Formula & Symmetry & Theory & Volume [Å³ per atom] & observed \\
\hline
cubic Ta3Rh & Pm-3n & r2SCAN & 17.0 & - \\
tetragonal Ni2AuAl & P4/mmm & r2SCAN & 12.8 & - \\
tetragonal Mg4ZnIn5 & P4/mmm & r2SCAN & 22.2 & - \\
tetragonal cuprous fluoride & I4_1/amd & r2SCAN & 13.8 & - \\
cubic Sc3Al3C & Fd-3m & r2SCAN & 16.9 & - \\
Y6GeTe2S3 & C2/m & r2SCAN & 24.6 & - \\
monoclinic tetracalcium diphosphate monoxide & P2_1 & r2SCAN & 13.1 & volume 13.29 Å³/atom (diffraction) \\
rhombohedral ZnNiO2 & R-3m & r2SCAN+U & 9.4 & - \\
Na2ScMoO4 & P2/m & r2SCAN+U & 11.7 & - \\
monoclinic La4CoTe & C2/c & r2SCAN & 32.5 & - \\
orthorhombic HfCu6Zn5 & Cmmm & r2SCAN & 13.2 & - \\
monoclinic Cu3F8 & P2_1/c & r2SCAN & 11.7 & - \\
monoclinic Ca4RuGa & C2/c & r2SCAN & 27.2 & - \\
hexagonal TaFe2 & P6_3/mmc & r2SCAN & 13.5 & - \\
LaIn7 & Fm-3m & r2SCAN & 27.1 & - \\
tetragonal La2Ni4GaAs3 & P-4m2 & r2SCAN & 16.9 & - \\